According to HSE06, a neutral silver antisite on the arsenic site in AgAsO3 (space group R-3, #148) (30 atoms per supercell) has a calculated widest gap near the Fermi level of 1.462 eV and a calculated gap between filled and empty levels of 1.462 eV.
According to r2SCAN, GeSi (space group P-6m2, #187) has a calculated widest gap near the Fermi level of 0.477 eV and a calculated gap between filled and empty levels of 0.477 eV. Measurements on Si0.5Ge0.5 (alloy, amorphous) find an optical gap of 1.45 eV (film, hydrogenated a-Si,Ge:H, about 50 at.% Ge, glow discharge, Tauc plot).
According to DD-RSH-CAM, a neutral missing phosphorus atom (site 1 of 5) in BGa4P5 (space group R3m, #160) (40 atoms per supercell) has a calculated widest gap near the Fermi level of 0.591 eV, a calculated gap between filled and empty levels of 0.591 eV, a net spin moment of the cell of 1 μB and a largest spin moment on one atom of 0.271 μB.
At the PBEsol level, Mg3S5Se2Zn4 (space group R3m, #160) shows a calculated widest gap near the Fermi level of 1.747 eV and a calculated gap between filled and empty levels of 1.747 eV.
According to DD-r2SCANH, copper-site iridium in 2H-CuO2Sc (1 out of 8) (remark: doubtful) has a calculated widest gap near the Fermi level of 2.129 eV. Experiment gives undoped CuO2Sc (phase not stated) an optical gap of 3.3 eV.
According to r2SCAN+D3(BJ)-ATM, a neutral missing gold atom in AuBiO6Sr2 (space group C2/m, #12) (50 atoms per supercell) (remark: doubtful) has a calculated widest gap near the Fermi level of 1.065 eV.
At the HSE03 level, oxygen-site phosphorus (5-fold site) in Ba2O6SrW (space group C2/m, #12) (1 out of 24) shows a calculated widest gap near the Fermi level of 1.196 eV, a calculated gap between filled and empty levels of 1.196 eV, a net spin moment of the cell of 1 μB and a largest spin moment on one atom of 0.499 μB.
According to HISS, phosphorus-site nitrogen (site 1 of 2) in AsGa6P5 (space group P31m, #157) (1 out of 15) has a calculated widest gap near the Fermi level of 1.790 eV and a calculated gap between filled and empty levels of 1.790 eV.
At the CAM-B3LYP level, InGaSe2 (space group R3m) shows a calculated widest gap near the Fermi level of 3.611 eV and a calculated gap between filled and empty levels of 3.611 eV.
At the r2SCAN level, oxygen-site silicon in rutile O2Sn (1 out of 16) shows a calculated widest gap near the Fermi level of 1.304 eV and a calculated gap between filled and empty levels of 0.238 eV. When undoped O2Sn (tetragonal, P42/mnm) is measured, the band gap is 3.6 eV.
According to HSE06, the neutral strontium self-interstitial in CaSnSr (space group P31m, #157) (27 atoms per supercell) has a calculated widest gap near the Fermi level of 0.312 eV and a calculated gap between filled and empty levels of 0.000 eV.
At the HSE06 level, Br substituting for S (site 3 of 5) in Mg4Zn4S5Te3 (space group P3m1) (1 in 15) (remark: doubtful) shows a calculated widest gap near the Fermi level of 0.443 eV.
According to HSE06, astatine-site selenium (site 2 of 3) in At5K4Na (space group R-3m, #166) (1 out of 15) has a calculated widest gap near the Fermi level of 2.049 eV, a calculated gap between filled and empty levels of 1.511 eV, a net spin moment of the cell of 1 μB and a largest spin moment on one atom of 0.837 μB.
According to GW (G0W0 from r2SCAN), oxygen-site fluorine (site 3 of 3) in INaO6Pb2 (space group P21/c, #14) (1 out of 24) has a calculated widest gap near the Fermi level of 2.191 eV and a calculated gap between filled and empty levels of 2.191 eV.
At the HSE06 level, indium-site mercury (site 1 of 3) in Al2As7In5 (space group I-4m2, #119) (1 out of 10) shows a calculated widest gap near the Fermi level of 0.536 eV and a calculated gap between filled and empty levels of 0.000 eV.
At the HSE06 level, Sr2AlBiO6 (space group P21/c) shows a calculated widest gap near the Fermi level of 2.780 eV and a calculated gap between filled and empty levels of 2.568 eV.
At the HSE06 level, germanium-site boron (4-fold site) in Ge4NiPt3Ti4 (space group P-4m2, #115) (doped with 25% boron) (remark: doubtful: this method may have relaxed the cell to another structure than the given one) shows a calculated widest gap near the Fermi level of 0.653 eV.
At the Hartree-Fock level, nitrogen-site oxygen (site 2 of 3) in C2N4SrZn (space group P21/m, #11) (1 out of 16) shows a calculated widest gap near the Fermi level of 10.17 eV and a calculated gap between filled and empty levels of 10.17 eV.
According to HSE06, oxygen-site sulfur (site 2 of 3) in La2O6W (space group P21/c, #14) (1 out of 24) has a calculated widest gap near the Fermi level of 3.668 eV and a calculated gap between filled and empty levels of 3.668 eV.
At the HISS level, strontium-site calcium in AuFeO6Sr2 (space group R-3, #148) (1 out of 6) (remark: not the ground state) shows a calculated widest gap near the Fermi level of 2.028 eV, a calculated gap between filled and empty levels of 2.028 eV, a net spin moment of the cell of 15 μB and a largest spin moment on one atom of 4.163 μB.
At the LDA level, Ag6GeO8S (space group I41/amd, #141) shows a calculated widest gap near the Fermi level of 0.516 eV and a calculated gap between filled and empty levels of 0.100 eV.
According to BEEF-vdW, vanadium-site calcium in wakefieldite (O4VY) (1 out of 6) has a calculated widest gap near the Fermi level of 1.478 eV and a calculated gap between filled and empty levels of 0.651 eV. When undoped O4VY (I41/amd) is measured, the band gap is 3.8 eV.
According to HSE12s, PtS3SeZr (space group P3m1, #156) has a calculated widest gap near the Fermi level of 0.975 eV and a calculated gap between filled and empty levels of 0.975 eV.
According to HSE06, a neutral missing zinc atom in Cd3S4Zn (space group Cc, #9) (32 atoms per supercell) has a calculated widest gap near the Fermi level of 1.732 eV, a calculated gap between filled and empty levels of 0.000 eV, a net spin moment of the cell of 2 μB and a largest spin moment on one atom of 0.346 μB.
At the HSE06 level, cadmium-site lanthanum in CdO8Zn7 (space group P3m1, #156) (1 out of 4) (remark: doubtful: the k-mesh, or the interpolation on it, may be too coarse) shows a calculated widest gap near the Fermi level of 1.130 eV.
According to r2SCAN, molybdenum-site potassium in scheelite-type CaMoO4 (1 out of 8) (remark: doubtful) has a calculated widest gap near the Fermi level of 1.745 eV. Experiment gives undoped CaMoO4 (tetragonal scheelite, I41/a) a band gap of 4.5 eV (single crystal, optical absorption).
At the HISS level, As3In8PSb4 (space group Pmm2, #25) shows a calculated widest gap near the Fermi level of 0.411 eV and a calculated gap between filled and empty levels of 0.411 eV.
At the r2SCAN+D3(BJ) level, strontium-site silver in CaSe4Sr3 (space group Pm-3m, #221) (1 out of 12) shows a calculated widest gap near the Fermi level of 2.267 eV and a calculated gap between filled and empty levels of 0.000 eV.
According to MS1, cadmium-site germanium in orthorhombic Cd2O4Sn (doped with 12.5% germanium) has a calculated widest gap near the Fermi level of 0.783 eV and a calculated gap between filled and empty levels of 0.783 eV.
According to GW (G0W0 from r2SCAN), a neutral Te vacancy in CdZn2STe2 (space group I-4m2) (30-atom cell) has a calculated widest gap near the Fermi level of 2.176 eV and a calculated gap between filled and empty levels of 2.176 eV.
According to HSE06, lead-site antimony in I4Na2Pb (space group Cmmm, #65) (1 out of 4) has a calculated widest gap near the Fermi level of 2.102 eV, a calculated gap between filled and empty levels of 0.024 eV, a net spin moment of the cell of 1 μB and a largest spin moment on one atom of 0.559 μB.
At the HSE06 level, vanadium-site platinum in high-pressure δ-O5V2 (doped with 8.33% platinum) (remark: doubtful) shows a calculated widest gap near the Fermi level of 1.443 eV. Experiment gives undoped O5V2 (orthorhombic, Pmmn) an optical gap of 2.2 eV (single crystal, optical absorption edge).